Simulation summary

WMoO6 in P4mm, neutral O vacancy (next to 1 W), 32-atom cell by PBEsol (remark: doubtful) → total magnetization of the cell 0.194 μ_B, largest atomic spin magnetic moment 0.025 μ_B
delafossite copper indium oxide, (101̄0) face, slab thickness = 5.7 Å by PBEsol → surface energy 1.3 J m⁻²
ScIn3Si4O14 in C2 by SevenNet-l3i5 (machine-learned potential) → formation enthalpy -2.5 eV/atom
orthorhombic lutetium aluminum gallium boride (Lu₂AlGaB₈) in Amm2, no. 38, (010) face, slab thickness = 13.8 Å by optB86b-vdW → E_vac − EF 4.3 eV
CrBr3 in R-3, sheet, 2 layers by HSE06 → electron affinity (EA) 4.6 eV
rock-salt BaS in Fm-3m by HSE06@PBE → computed energy band gap 3.1 eV [measured: band gap 4.0 eV]
Y2O2Te in I4/mmm, (100) surface, 5.8 Å film by r²SCAN (remark: doubtful: it includes the strain energy of another functional's geometry) → surface energy 1.4 J m⁻²
Y-Cu compound YCu, (110)-oriented film, roughly 7 Å in thickness, outermost Y sites occupied by Sc by rSCAN → electronic density of states near the Fermi level (within about 0.2 eV) 0.935 states/eV per atom
monoclinic Be₄Mg₂PN₃ in Cm, no. 8 by PBE → computed energy band gap 0.2 eV
rhombohedral InGaZnO₄ (IGZO) in R3m, no. 160, Al incorporated on the Zn sublattice, sublattice concentration 1/7 by PBE → length of lattice vector a 3.360 angstrom, c-axis lattice parameter 26.06 angstrom, average distance from the dopant site to its 4 nearest neighbors 1.834 angstrom, ΔV_atom/V_atom 0.044 %
MgSiO₃ (magnesium metasilicate), (100)-oriented film, film thickness ~12 Å, plane indexed on the ordered lattice by vdW-DF-C09 → IP 7.8 eV
trigonal Al-Fe-Co compound AlFe₂Co₃ in P3̄m1, no. 164 by PBEsol → atomic volume 11 A^3/atom
hexagonal BN (boron nitride) in P6̄m2, no. 187, two-dimensional structure, 4L by rev-vdW-DF2 → cleaving energy 0.4 J m⁻²
A15 triniobium aluminide in Pm3̄n, no. 223 by rSCAN (remark: doubtful: the average over energy may be far from the value at the Fermi level itself, and can even change the other way) → electronic density of states near the Fermi level (within about 0.4 eV) 1.244 states/eV per atom
tetragonal thorium ruthenium germanide (ThRu₂Ge₂) in I4/mmm, no. 139, (100) face, slab thickness = 4.2 Å by r²SCAN → mean nearest-neighbour distance 2.512 angstrom, geometric slab thickness excluding atomic radii 3.154 angstrom, shortest interatomic distance 2.499 angstrom
MoPI in P63mc, sheet, 5 layers by LDA (remark: doubtful) → E_vac − EF 5.4 eV
HfNbS4 in P2/m, sheet, 4 layers by PBE+D3(BJ) → cleaving energy 0.5 J m⁻²
trigonal HgCd₂SeTe₂ in P3m1, no. 156 by LDA → atomic volume 32 A^3/atom
alpha-silver difluoride in Pbca, no. 61 by LDA → electronic density of states near the Fermi level (within about 0.4 eV) 0.550 states/eV per atom
monoclinic Al₅B₂P₇ in Cm, no. 8 by r²SCAN → length of lattice vector a 6.417 angstrom, b-axis length 25.76 angstrom, c-axis lattice parameter 3.648 angstrom
monoclinic LaLuO₃ (lanthanum lutetium oxide) in P2₁/m, no. 11, (010) face, slab thickness = 7.5 Å by PBEsol (remark: doubtful: the cells may differ in a second way, such as a distortion that only some of them made, so their differences needn't come from the stated change) → electron affinity (EA) 1.4 eV
orthorhombic Sc₂PBr₂Cl in Pmmm, no. 47 by PET-MAD-S 1.6 (machine-learned potential) → formation enthalpy -1.7 eV/atom
tetragonal BaSrTi₂O₆ (BST50) in I4mm, no. 107 by rigid-ion Morse (force field) (remark: doubtful: the cell and its end members may not have kept one structure) → mixing energy relative to BaTiO₃ and SrTiO₃ in the P4mm structure 5.880 meV/atom
trigonal ReSSe in P3̄m1, no. 164, two-dimensional structure, 1-layer slab by PBE+D3(BJ) → computed energy band gap 0.0 eV [measured: bulk ReSSe (alloy, P-1): optical gap 1.39 eV (exciton peak in optical absorption)]
trigonal CdAs₂O₆ (cadmium metaarsenate) in P3̄1m, no. 162, neutral O vacancy, 27-atom cell, chemical potentials of the pure elements by MACE-MPA-0 (machine-learned potential) → formation enthalpy 3.9 eV
monoclinic ZrHf₃SSe₇ in Cm, no. 8, two-dimensional structure, 2L by rev-vdW-DF2 → IP 5.7 eV
cubic Ta (tantalum metal) in Im3̄m, no. 229, (110) face, slab thickness = 4.7 Å by PBEsol (remark: doubtful: it includes the strain energy of another functional's geometry) → surface energy 2.6 J m⁻² [measured: Ta (Im-3m): mean surface energy 2.5 J/m² (solid at melting point)]
monoclinic MoWS₂Se₂ in Cm, no. 8, two-dimensional structure, 2L by r2SCAN+D3(BJ) → computed energy band gap 0.9 eV [measured: MoWS2Se2 (alloy, P63/mmc): optical gap 1.74 eV (nanostructure, UV-Vis absorbance)]
orthorhombic SnHf₂GeO₈ in Immm, no. 71, neutral O vacancy (next to 1 Ge, 1 Hf and 1 Sn), 36-atom supercell by r²SCAN → mean radial shift ⟨Δr⟩ of the defect's first neighbours (negative if inward) 0.002 angstrom, maximum displacement of a host atom from its unrelaxed position 0.624 angstrom
rhombohedral TaS₂ (tantalum(IV) sulfide) in R3̄m, no. 166, two-dimensional structure, 2L by LDA → electronic density of states near the Fermi level (within about 0.2 eV) 0.494 states/eV per atom
orthorhombic vanadium tungsten silicide (VW₃Si₈) in Immm, no. 71 by PBE → computed energy band gap 0.0 eV
MgZnF4 in Cmmm, neutral H interstitial, under -2% of biaxial strain in the (001) plane ({001} on the underlying tetragonal axes), 24-atom cell by HSE06@PBE (remark: doubtful) → computed maximum gap around the Fermi energy 3.275 eV